Calculated properties

| Formula | Space group | experiment | Functional | Remark | Result |
|---|---|---|---|---|---|
| KRuSe2 | C2/c | - | r2SCAN meta-GGA | - | volume 27.3 Å³ per atom |
| NaMnB2O5 | P-1 | - | r2SCAN+U | - | largest atomic moment 3.26 μB; magnetisation 0.00 T; lead of parallel spins over the best other order -2 meV per magnetic atom |
| Na2LiNi3O8 (sodium lithium nickel oxide) | Pm | - | r2SCAN+U | - | formation energy -1.14 eV per atom |
| NbCo4Be2Si2 (niobium cobalt beryllium silicide) | P4/mmm | - | r2SCAN meta-GGA | - | volume 10.8 Å³ per atom |
| KBiO2 (potassium bismuth oxide) | Fdd2 | - | r2SCAN+rVV10 | - | density 6.40 g/cm³; cohesive energy 3.79 eV/atom |
| Cs4Sn3Br12 (cesium tin bromide) | P4/m | - | r2SCAN+rVV10 | - | magnetic moment 0.00 μB per atom |
| Rb2Co2O5 (rubidium cobalt oxide) | C2/c | - | r2SCAN+U | - | formation energy -1.21 eV per atom |
| Gd2O2Se | P-3m1 | - | DFT (PBE) | - | shear modulus 56 GPa; Young's modulus 143 GPa |
| YIrH6 (yttrium iridium hydride) | R-3m | - | r2SCAN meta-GGA | - | density 7.13 g/cm³; cohesive energy 3.68 eV/atom |
| NdCrO3 (neodymium chromium oxide) | Pnma | optical gap = 3.1 eV (at room temperature, from a Tauc plot of absorption, on a polycrystal) | HSE06 hybrid DFT | 4f levels left out | computed least direct gap 4.47 eV |
| La2Ti2SiO9 | C2/m | - | r2SCAN meta-GGA | - | formation energy -3.52 eV per atom |
| Sr(NO2)2 | P1 | - | r2SCAN meta-GGA | - | magnetic moment 0.00 μB per atom |
| TlBiCdSe3 (thallium bismuth cadmium selenide) | R3m | - | HSE06 hybrid DFT | - | computed least direct gap 1.15 eV |
| NaCuS | P63/mmc | - | r2SCAN+rVV10 | - | magnetic moment 0.00 μB per atom |
| C15 GdRh2 | - | saturation moment per atom = 2.27 μB (cubic Laves) | r2SCAN meta-GGA | - | magnetic moment 2.34 μB per atom |
| ThRhSi | I41md | - | r2SCAN meta-GGA | - | formation energy -1.05 eV per atom |